Simulation summary

KTlI2 (R3m) (+4.5% uniaxial strain along [11-20], other dimensions held) was studied in DD-RSH-CAM, where its calculated band gap equals 4.6 eV.
Within HSE06, Mn4CP (I422) (remark: doubtful: it relaxed to a cell whose proportions differ from the given one's by over 8%) is found to have a calculated band gap of 0.0 eV.
Within PBEsol, MgGa2SiN4 (Pmm2) is found to have a calculated band gap of 1.5 eV.
Ti3Pt2CoAl3 (P-62m) was studied in r²SCAN, where its calculated band gap equals 0.0 eV.
SrMgSi3 (I-4m2) (on the lattice of SrMgAl3) was studied in HSE06, where its calculated band gap equals 0.0 eV.
W2SO5 (P4mm) was studied in HSE06, where its calculated band gap equals 1.6 eV.
Within HISS+SOC, AgCuInGaTe4 (I-4) is found to have a calculated band gap of 1.3 eV.
Within r²SCAN, Hf2TiVN2 (Pm) is found to have a calculated band gap of 0.0 eV.
CsLiCu2Br4 (I222) (+1% uniaxial strain along [100], other dimensions held) was studied in vdW-DF3-opt1, where its calculated band gap equals 2.2 eV.
Ca3ZnAl3Ga2 (P-62m) (on the lattice of Ca3ZnAl3Sn2) was studied in r2SCAN+D3(BJ), where its calculated band gap equals 0.0 eV.
Within HSE06, TaMn (Pm-3m) is found to have a calculated band gap of 0.0 eV.
Within HSE06, CoO (Cmc21) (remark: doubtful: it relaxed to a cell whose proportions differ from the given one's by over 8%) is found to have a calculated band gap of 2.2 eV.
CuBC4N4 (P-43m) (-2.4% biaxial strain in the (001) plane) was studied in HISS, where its calculated band gap equals 5.4 eV.
In4AlP3Sb2 (Imm2) (at 8 GPa) was studied in HSE06, where its calculated band gap equals 1.1 eV.
Mg2Zr2Hg (I4/mmm) was studied in r²SCAN, where its calculated band gap equals 0.0 eV.
rhombohedral LaGaO3 (R-3c) was studied in LDA, where its calculated band gap equals 3.5 eV. In the lab, LaGaO3 (Pnma) shows a band gap of 4.4 eV.
Within HSE06, W8NbMo (P-1) (-4.5% biaxial strain in the (001) plane, other dimensions held) is found to have a calculated band gap of 0.0 eV.
Al2B4As5P (Cm) was studied in HISS, where its calculated band gap equals 1.0 eV.
CsIO3 (R3m) was studied in HSE06 (remark: doubtful: two programs disagree under PBEsol), where its calculated band gap equals 4.6 eV. Measurements on it find a band gap of 4.2 eV (powder).
Within r2SCAN+rVV10, HfTiSe2Te2 (P3m1) (+1% biaxial strain in the (0001) plane) is found to have a calculated band gap of 0.0 eV.
Within GW (G0W0@r2SCAN), AgSbF6 (R-3) is found to have a calculated band gap of 5.1 eV.
Within HSE12, YTiWIr2 (I-4m2) is found to have a calculated band gap of 0.0 eV.
Sc8Zr2ZnHg (I4/mmm) (+2% uniaxial strain along [110], other dimensions held) was studied in HSE06, where its calculated band gap equals 0.0 eV.
Within HSEsol, Ti2NbNi (Cmmm) is found to have a calculated band gap of 0.0 eV.